First-principles data

[LDA] tetragonal ZrHfSr2O6 [#87], -1.5% biaxial strain in the (001) plane, other dimensions held: effective mass of electrons = 0.66 m_0
[HSE06] Bi2S3 (bismuth(III) sulfide), two-dimensional crystal, -2% biaxial strain in its plane: ionization potential = 6.32 eV
[PBE] trigonal Sn2SSe3 [#164], on the lattice of Mo2SSe3 (remark: doubtful): mean density of states in a window of roughly ±0.4 eV centred on EF = 0.586 states/eV per atom
[MACE-MPA-0 (machine-learned potential)] trigonal AlGa2P2As [#156], on the lattice of In2AlP2As: elastic stiffness constant C44 = 27.55 GPa
[PBEsol] In2GaSbAs2 [P3m1]: computed energy gap = 0.00 eV
[optB88-vdW] W4S7Se [P3m1] (remark: doubtful): effective mass of electrons = 0.61 m_0
[PBE] monoclinic Cu3Au3Li4Ge2 [#8], +1.2% biaxial strain in the (010) plane (remark: doubtful): strain energy = 1.818 meV per atom
[r²SCAN] HfWC2 [R-3m], -1.2% biaxial strain in the (11-20) plane: volume per atom = 11.1 Å³ per atom
[PBEsol+D3(BJ)] CdZnAsI [P3m1]: volume per atom = 27.7 Å³ per atom
[LDA] L12 LaPd3 [Pm-3m]: mean magnitude of the group velocity on the Fermi surface = 7.138 10⁵ m/s
[PBE] GaS, sheet: mean NN distance = 2.358 Å, separation of the outermost nuclei along the surface normal = 4.644 Å, a = 3.625 Å, average S-site bond length (3 nearest neighbors) = 2.358 Å
[HSE06@PBE] Sn2SiGeO8 [Pmmm], +1% biaxial strain in the (001) plane, other dimensions held: computed min. direct gap = 2.672 eV
[PBEsol] cubic Al4AsSb3 [#215]: volume per atom = 27.5 Å³ per atom
[PBEsol] rhombohedral Mo6BaS8 [#148], -1.6% biaxial strain in the (0001) plane: out-of-plane strain normal to (0001) = 0.638 %
[PBEsol] tetragonal Sn2ZnPb2Te5 [#99]: volume per atom = 29.6 Å³ per atom
[LDA] BaCaHfTiO6 [I-4], at 2.5 GPa: effective mass of electrons = 1.83 m_0
[PBEsol] orthorhombic NiCoRuSi6 [#44], +3% shear strain between [100] and [001]: mean density of states in a window of roughly ±0.2 eV centred on EF = 0.334 states/eV per atom
[PBEsol] rhombohedral WZr2HfBr12 [#166]: enthalpy of formation = -1.09 eV atom⁻¹
[PBEsol] monoclinic InScGa2N4 [#10] (remark: doubtful): harmonic mean of the directional hole effective masses = 0.603 m_0
[PBEsol] hexagonal niobium diboride: volume per atom = 9.1 Å³ per atom
[RPBE] cubic BiTaCs2S6 [#225], on the lattice of Cs2TaNbS6: mean density of states in a window of roughly ±0.2 eV centred on EF = 0.844 states/eV per atom
[PET-MAD-S 1.6 (machine-learned potential)] zircon-type scandium phosphate [#141]: volume per atom = 10.5 Å³ per atom; vs experimental value: volume 10.50 Å³/atom (diffraction)
[rev-vdW-DF2] hexagonal B2NAs [#187]: a = 3.055 Å, volumetric mass density = 3.428 g/cc, mean NN distance = 1.764 Å
[MACE-MPA-0 (machine-learned potential)] trigonal Al2GaB3P6 [#156]: volume per atom = 15.9 Å³ per atom
[PBEsol] tetragonal Ba2AlNbO6 (barium aluminum niobate) [#123]: enthalpy of formation = -3.00 eV atom⁻¹
[PBEsol] hexagonal Mn2SSe [#187]: a = 3.527 Å, unit cell dimension c = 5.950 Å, volumetric mass density = 5.722 g/cc, mean NN distance = 2.495 Å, minimum distance from Mn to its nearest neighbors = 2.466 Å, longest center-to-vertex distance in the Mn coordination polyhedron = 2.783 Å
[PBEsol] BaSrZrTiO6 [P42/m]: enthalpy of formation = -3.30 eV atom⁻¹
[PBEsol] monoclinic GaLiCs2H4F2 [#12], +1% uniaxial strain along [001] (remark: doubtful): harmonic mean of the directional hole effective masses = 0.928 m_0
[PET-OMAD-S (machine-learned potential)] tetragonal ZrHfC2 [#123]: volume per atom = 12.5 Å³ per atom
[GFN1-xTB (tight binding)] monoclinic Ti4CN3 [#12]: Hill-averaged shear modulus GH = 111.5 GPa, Young's modulus E in the Hill approximation = 289.8 GPa
[MACE-MPA-0 (machine-learned potential)] monoclinic Ti2ScYO6 [#14] (remark: without LO-TO splitting): highest optical phonon frequency at Γ = 582 cm⁻¹
[PET-MAD-S 1.6+D3(BJ) (machine-learned potential)] tetragonal Ca2H2ClBr [#99], -1% biaxial strain in the (001) plane: strain energy = 0.724 meV per atom, direction-averaged in-plane stress σip (positive for tension) = -0.662 GPa